Q: What does GGA-PBE give for Zn on the In site (site 2 of 2) in In2GaAlSb4 in P3m1 (1 out of 8)?
A: The a is 4.498 Å, the c lattice constant is 14.92 Å, the average distance from the dopant site to its 4 nearest neighbors is 2.658 Å and the ΔV_atom/V_atom is -1.803 %.

Q: What does PBE+D3(BJ) give for BiSbTe3 in R3m?
A: The a is 4.328 Å and the c lattice constant is 30.08 Å.

Q: What does r²SCAN give for Mg on the Sc site in Sc2GaN3 in Cmc21 (1 out of 12)?
A: The a is 10.71 Å, the b-axis length is 6.179 Å, the c lattice constant is 4.567 Å, the average distance from the dopant site to its 5 nearest neighbors is 2.210 Å and the ΔV_atom/V_atom is -0.426 %.

Task: estimate the GGA-PBE result for InAl2AsSb2 in P3m1.
Answer: a 4.381 Å, c lattice constant 10.80 Å, density 4.505 g/cc, avg. NN distance rNN 2.661 Å and minimum nearest-neighbour distance 2.621 Å

Task: estimate the GGA-PBEsol result for Co on the Si site in zinc-blende SiGe in F-43m (1 out of 16).
Answer: a 5.522 Å, average distance from the dopant site to its 4 nearest neighbors 2.284 Å and ΔV_atom/V_atom -0.895 %

Q: What does GGA-PBEsol give for Zn on the Al site in ReO3-type aluminum trifluoride (25% Zn-doped)?
A: The a is 3.697 Å, the average distance from the dopant site to its 6 nearest neighbors is 1.943 Å and the ΔV_atom/V_atom is 7.044 %.

Q: What does GGA-PBEsol give for Ta2NbN3 in P-6?
A: The a is 5.187 Å and the c lattice constant is 2.896 Å.

Q: What does GGA-PBEsol give for C14 HfAl2 in P63/mmc?
A: The a is 5.215 Å, the c lattice constant is 8.651 Å, the density is 7.577 g/cc, the avg. NN distance rNN is 2.735 Å and the minimum nearest-neighbour distance is 2.544 Å.
Experiment gives HfAl2 (P63/mmc) a = 5.23, c = 8.651 Å (Zn2Mg type) and a density of 7.532 g/cm³ (X-ray).

Q: What does PBE+D3(BJ) give for Ga on the W site (site 3 of 4) in W4S7Se in Pm (12.5% Ga-doped)?
A: The a is 5.568 Å, the b-axis length is 3.216 Å, the c lattice constant is 12.07 Å, the average distance from the dopant site to its 6 nearest neighbors is 2.450 Å and the ΔV_atom/V_atom is 1.762 %.

Q: What does r²SCAN give for GeSiO4 in P21?
A: The a is 4.951 Å, the b-axis length is 8.370 Å, the c lattice constant is 5.095 Å, the density is 2.962 g/cc, the avg. NN distance rNN is 1.632 Å and the lattice angle β of the conventional cell is 119.0 deg.

Q: What does GGA-PBE give for W on the vanadium site in VPt3 in Pm-3m (1 out of 8)?
A: The a is 3.928 Å, the average distance from the dopant site to its 12 nearest neighbors is 2.771 Å and the ΔV_atom/V_atom is 0.670 %.

Q: What does GGA-PBEsol give for AlBN2 in Cm?
A: The a is 11.27 Å, the b-axis length is 2.667 Å, the c lattice constant is 4.900 Å, the density is 3.161 g/cc, the avg. NN distance rNN is 1.587 Å and the lattice angle β of the conventional cell is 110.1 deg.

Task: estimate the r²SCAN result for NbSiAs in P4/nmm.
Answer: a 3.504 Å and c lattice constant 7.919 Å
In the lab, it shows a = 3.491, c = 7.899 Å.

Task: estimate the r²SCAN result for SnSi3O8 in Cmmm.
Answer: a 6.021 Å, b-axis length 6.212 Å and c lattice constant 5.657 Å

Q: What does GGA-PBEsol give for Ge on the Si site in CaAl2Si2 in P-3m1 (1 out of 12)?
A: The a is 4.136 Å, the c lattice constant is 7.004 Å, the average distance from the dopant site to its 4 nearest neighbors is 2.563 Å and the ΔV_atom/V_atom is 0.242 %.

Q: What does GGA-PBE give for Nb on the Ti site in Ba4Ti2PtO10 in Cmce (1 out of 4)?
A: The a is 5.845 Å, the b-axis length is 13.39 Å, the c lattice constant is 13.58 Å, the average distance from the dopant site to its 5 nearest neighbors is 1.998 Å and the ΔV_atom/V_atom is 2.012 %.

Q: What does GGA-PBEsol give for Zr3Ga2 in P4/mbm?
A: The a is 7.288 Å and the c lattice constant is 3.648 Å.
When Zr3Ga2 (P4/mbm) is measured, a = 7.349, c = 3.692 Å (diffraction).

Q: What does GGA-PBE give for marcasite-type ruthenium ditelluride in Pnnm?
A: The a is 5.330 Å, the b-axis length is 6.449 Å, the c lattice constant is 4.056 Å, the density is 8.487 g/cc, the avg. NN distance rNN is 2.642 Å and the minimum nearest-neighbour distance is 2.642 Å.
As measured, it has a = 5.292, b = 6.404, c = 4.012 Å (on the paper's own axes). As measured, RuTe2 (pyrite, Pa-3) has a density of 9.066 g/cm³.

Task: estimate the GGA-PBE result for Ga substituting for Zn in ZnSiAs2 in R3m (14.3% Ga).
Answer: a 4.024 Å, c lattice constant 19.41 Å, average distance from the dopant site to its 4 nearest neighbors 2.467 Å and ΔV_atom/V_atom 0.595 %

Task: estimate the GGA-PBE result for NbMoCN in R3m.
Answer: a 3.136 Å and c lattice constant 15.34 Å

Task: estimate the GGA-PBEsol result for Li on the Cd site in Ni2CdO4 in I41/a (1 out of 4).
Answer: a 5.982 Å, c lattice constant 8.155 Å, average distance from the dopant site to its 4 nearest neighbors 2.029 Å and ΔV_atom/V_atom -3.185 %

Task: estimate the PBE+D3(BJ) result for BiSb3SeS2Te3 in Cm.
Answer: a 7.153 Å, b-axis length 4.124 Å, c lattice constant 19.33 Å, density 6.455 g/cc, avg. NN distance rNN 2.893 Å and average nearest-neighbor distance around Se (CN = 3) 2.852 Å

Task: estimate the r2SCAN+D3(BJ) result for In3Se2S in Cm.
Answer: a 20.63 Å, b-axis length 3.973 Å, c lattice constant 8.655 Å, density 5.190 g/cc, avg. NN distance rNN 2.593 Å and lattice angle β of the conventional cell 105.4 deg

Q: What does GGA-PBE give for β-lithium aluminide in Fd-3m?
A: The a is 6.356 Å, the density is 1.755 g/cc, the avg. NN distance rNN is 2.752 Å and the minimum nearest-neighbour distance is 2.752 Å.
Experiment gives LiAl (Fd-3m) a = 6.369 Å (300 K) and a density of 1.725 g/cm³ (δ, cubic).